First-principles data

triclinic Sr₃BiO₅ (#1) by DFT (r2SCAN) → theoretical least direct gap 1.60 eV
trigonal BeAs₂O₆ (#162) by hybrid DFT (HSE06) → theoretical least direct gap 4.96 eV, density 5.38 g/cm³, energy above competing phases 205 meV/atom
monoclinic La₃AuO₆ (#14) by hybrid DFT (HSE06) → theoretical least direct gap 3.82 eV, theoretical band gap with spin-orbit coupling 3.63 eV
orthorhombic LaBiFe₂O₆ (#26) by hybrid DFT (HSE06) → theoretical least direct gap 3.60 eV; vs expt.: LaBiFe2O6 (orthorhombic perovskite, Pnma): band gap 2.17 eV (ceramic, UV-Vis-NIR diffuse reflectance)
YFeSc2O6 (Pnma) by r2SCAN+U → theoretical least direct gap 3.33 eV
triclinic ZrNbMoN₅ (#2) by DFT (r2SCAN) → theoretical least direct gap 1.65 eV
rhombohedral Li₃MnBiTe (#166) by hybrid DFT (HSE06) → theoretical least direct gap 1.51 eV
monoclinic Mg₅Be₇As₈ (#12) by hybrid DFT (HSE06) → theoretical least direct gap 1.74 eV
rhombohedral CoRhS₃ (#148) by hybrid DFT (HSE06) → theoretical least direct gap 1.16 eV
monoclinic LiNdBe₂F₈ (#4) by DFT (r2SCAN) (remark: 4f levels left out) → theoretical least direct gap 8.14 eV
tetragonal ZrSnGeO₆ (#102) by r2SCAN+U+rVV10 → theoretical least direct gap 3.28 eV
YSc(BO3)2 (C2) by hybrid DFT (HSE06) → theoretical least direct gap 6.02 eV
monoclinic Cu₂NiO₃ (#12) by r2SCAN+U → theoretical least direct gap 0.73 eV
orthorhombic ThTaN₃ (#62) by B3LYP → theoretical least direct gap 3.69 eV, density 9.12 g/cm³
monoclinic MgWMo₂Se₆ (#15) by r2SCAN+rVV10 → theoretical least direct gap 0.58 eV
rhombohedral FeCrS₃ (#161) by hybrid DFT (HSE06) → theoretical least direct gap 1.69 eV